First-principles data

Sr2ZrSnO6 [P4/mcc] by r2SCAN meta-GGA => formation enthalpy -3.0 eV per atom
GeSi2C3 [P3m1] by DFT (PBE) (remark: doubtful: it includes the strain energy of another functional's geometry) => formation enthalpy 0.9 eV per atom
alpha-quartz SiO2 by PBEsol+D3 => formation enthalpy -2.9 eV per atom; vs expt.: formation enthalpy = -910.6 kJ/mol (low-quartz, 298 K)
In2GaAlO6 [P-6m2] by r²SCAN+D3(BJ) (remark: doubtful: it includes the strain energy of another functional's geometry) => formation enthalpy -2.3 eV per atom
HfSnO4 [P-4m2] by revTPSS (remark: doubtful: it includes the strain energy of another functional's geometry) => formation enthalpy -2.6 eV per atom
Zn4TeSe3 [P-43m] by PET-OMAD-S (machine-learned potential) => formation enthalpy -0.6 eV per atom
MgSb2O6 [P42/mnm] by DFT (PBEsol) => formation enthalpy -1.9 eV per atom; vs expt.: formation enthalpy = -1733 kJ/mol (at 298 K, from the Gibbs energy and entropy)
CdSnGe2O7 [C2] by MACE-MPA-0+D3(BJ) (machine-learned potential) => formation enthalpy -1.8 eV per atom
nickel silicide NiSi2 [Fm-3m] by DFT-LDA => formation enthalpy -0.5 eV per atom; vs expt.: formation enthalpy = -94.2 kJ/mol, or -0.325 eV/atom (298 K)
La-Ni-Zn compound La3Ni3Zn [Cmcm] by DFT (PBE) => formation enthalpy -0.4 eV per atom
TiPt3SSe7 [Pm] by PBE+D3(BJ) (remark: doubtful: it relaxed to a cell whose proportions differ from the given one's by over 8%) => formation enthalpy -0.5 eV per atom
aluminum tantalum carbide Al4TaC4 [P-3m1] by rev-vdW-DF2 (remark: doubtful: it includes the strain energy of another functional's geometry) => formation enthalpy -0.3 eV per atom